When GaScAl2N4 [R-3m] is calculated with GGA-PBE, the mean atomic volume is 10 A^3/atom.
When alpha-elemental tin is calculated with GFN1-xTB (tight binding), the mean atomic volume is 34 A^3/atom. As measured, it has a volume of 34.19 Å³/atom (diffraction).
When Ta₂ZrC₃ [P3̄m1] is calculated with GGA-PBEsol, the mean atomic volume is 11 A^3/atom.
When Mo₂Zr Laves phase is calculated with GGA-PBEsol, the mean atomic volume is 18 A^3/atom. Measurements on it find a volume of 18.20 Å³/atom (diffraction).
When matlockite-type CaFCl (-3% biaxial strain in the (001) plane) is calculated with GGA-PBEsol, the mean atomic volume is 16 A^3/atom. In experiments on unstrained CaFCl (P4/nmm), the volume is 17.23 Å³/atom (diffraction).
When chalcopyrite ZnSnAs2 [I-42d] is calculated with PET-OMAD-S (machine-learned potential), the mean atomic volume is 25 A^3/atom. Experimentally, it has a volume of 25.04 Å³/atom (diffraction).
When Cu [Fm-3m] is calculated with GGA-PBEsol, the mean atomic volume is 11 A^3/atom. In experiments on it, the volume is 11.79 Å³/atom (293 K, diffraction).
When CuAu-ordered AlGaN₂ [P4̄m2] (-1% biaxial strain in the (001) plane) is calculated with GGA-PBEsol, the mean atomic volume is 11 A^3/atom.
We ran PBEsol+D3 on zinc blende cadmium(II) sulfide [F4̄3m] (+2.4% biaxial strain in the (001) plane) and found that its mean atomic volume is 24 A^3/atom. Experiment gives unstrained CdS (F-43m) a volume of 24.81 Å³/atom (diffraction).
When MoWTaN₃ [P3m1] is calculated with r²SCAN, the mean atomic volume is 10 A^3/atom.
When WNbC₂ [P6̄m2] is calculated with r²SCAN, the mean atomic volume is 11 A^3/atom.
We ran r²SCAN on rock salt lead sulphide (+3% biaxial strain in the (111) plane) and found that its mean atomic volume is 27 A^3/atom. Experimentally, unstrained PbS (Fm-3m) has a volume of 26.15 Å³/atom (diffraction).